Simulation summary

Task: estimate the hybrid DFT (HSE06) result for LuTaS4 (P2/c).
Answer: theoretical direct gap Eg,dir 1.871 eV

Task: estimate the hybrid DFT (HSE06) result for ScCuS2 (P-421m).
Answer: theoretical direct gap Eg,dir 1.804 eV
When ScCuS2 (P3m1) is measured, the smallest direct gap is 2.3 eV (optical absorption).

Q: What does GW (G₀W₀@HSE06) give for Rb4Sr4AsPBi2 (I4mm) (lattice parameters set to Cs4Sr4AsPBi2 values)?
A: The theoretical direct gap Eg,dir is 1.206 eV.

Task: estimate the r²SCAN+D4 result for Mg2AgInS4 (I-42m).
Answer: theoretical direct gap Eg,dir 2.252 eV

Task: estimate the hybrid DFT (HSE06) result for rock-salt BaTe (Fm-3m) (+1.5% biaxial strain in the (001) plane).
Answer: theoretical direct gap Eg,dir 2.787 eV

Q: What does r²SCAN+D3(BJ)-ATM give for K2SnCl2I4 (C2/m)?
A: The theoretical direct gap Eg,dir is 0.956 eV.

Task: estimate the DFT (PBEsol) result for KHBr2 (R-3m) (uniaxial [1-100] strain of -3.6%).
Answer: theoretical direct gap Eg,dir 4.592 eV

Task: estimate the HSE06@PBE result for LiBeP (P4/nmm) (uniaxial [001] strain of +1.5%).
Answer: theoretical direct gap Eg,dir 2.317 eV

Task: estimate the hybrid DFT (HSE06) result for Pb3Zn2Se2Te3 (R3m).
Answer: theoretical direct gap Eg,dir 1.102 eV and reciprocal of the direction-averaged inverse hole effective mass 0.339 mₑ

Task: estimate the DFT (r2SCAN) result for Ba2LaNbO6 (R-3) (lattice parameters set to Ba2LaBiO6 values).
Answer: theoretical direct gap Eg,dir 3.578 eV

Q: What does DFT (PBEsol) give for RbLiMg3O4 (Cm) (lattice parameters set to RbLiCd3O4 values)?
A: The theoretical direct gap Eg,dir is 2.612 eV.

Q: What does CAM-B3LYP give for orthorhombic BaSi2 (Pnma) (-1% uniaxial strain along [010])?
A: The theoretical direct gap Eg,dir is 4.279 eV.
Experiment gives BaSi2 (Pnma) a smallest direct gap of 1.39 eV (film, 500 nm, 295 K, direct absorption edge from photocurrent spectrum).

Task: estimate the hybrid DFT (HSE06) result for InGaAsP (P-4m2) (uniaxial [001] strain of +1.5%).
Answer: theoretical direct gap Eg,dir 1.099 eV, E(ε) − E(0) 1.304 meV/atom and longitudinal stress in uniaxial tension (+) or compression (−) 1.166 GPa

Q: What does M06-SX give for NaZnSeH (R-3m) (-0.75% biaxial strain in the (11-20) plane)?
A: The theoretical direct gap Eg,dir is 3.671 eV.

Task: estimate the HISS result for CdZn3SeTe3 (Amm2).
Answer: theoretical direct gap Eg,dir 1.497 eV

Task: estimate the DFT (LDA) result for Mg3N2 (magnesium nitride) (R-3c) (under 4 GPa).
Answer: theoretical direct gap Eg,dir 1.628 eV
When Mg3N2 (anti-bixbyite, Ia-3) at ambient pressure is measured, the band gap is 2.8 eV.